r2SCAN predicts that V$_{2}$W$_{5}$Mo$_{5}$ [C2/m] has a cell volume per atom of 15.3 Å³ per atom. r2SCAN+rVV10 predicts that K2SiAs2 [Ibam] has a cell volume per atom of 28.9 Å³ per atom. r2SCAN gives MgPd$_{6}$In [I4mm] a cell volume per atom of 15.6 Å³ per atom. r2SCAN predicts that Cu3Au-type TiZn$_{3}$ has a cell volume per atom of 14.6 Å³ per atom. Experiment gives it a volume of 15.20 Å³/atom (diffraction). r2SCAN+U gives Ca$_{3}$Ni$_{4}$Cr(SO$_{4}$)$_{8}$ [P$\bar{1}$] a cell volume per atom of 12.0 Å³ per atom. r2SCAN+rVV10 gives Ta$_{5}$W [C2/m] a cell volume per atom of 17.5 Å³ per atom. r2SCAN predicts that Ni$_{3}$Zn [P6$_{3}$/mmc] has a cell volume per atom of 11.0 Å³ per atom. LDA gives GaHf$_{6}$N$_{3}$ [P2$_{1}$/m] a cell volume per atom of 14.6 Å³ per atom. r2SCANh gives ZrTi7Sn16O32 [I222] a cell volume per atom of 15.5 Å³ per atom. r2SCAN predicts that Ca$_{4}$Zr$_{4}$Ge$_{7}$RuO$_{28}$ [P1] has a cell volume per atom of 13.5 Å³ per atom. r2SCANh predicts that Sc$_{10}$Se$_{19}$ [P4$_{2}$/n] has a cell volume per atom of 20.6 Å³ per atom. r2SCAN predicts that rock-salt TiB (without spin polarization) has a cell volume per atom of 11.6 Å³ per atom. Experiment gives TiB (Pnma) a volume of 10.67 Å³/atom (diffraction). r2SCAN+rVV10 gives Ag7Sn [P-6m2] a cell volume per atom of 17.6 Å³ per atom. r2SCAN gives Hf$_{3}$Ag$_{4}$Ga$_{4}$ [Immm] a cell volume per atom of 17.8 Å³ per atom. HSE06 predicts that Pb$_{2}$ZrTiO$_{6}$ [I4mm] has a cell volume per atom of 13.6 Å³ per atom. r2SCAN predicts that U$_{2}$RhGe$_{2}$ [C2/m] has a cell volume per atom of 21.1 Å³ per atom.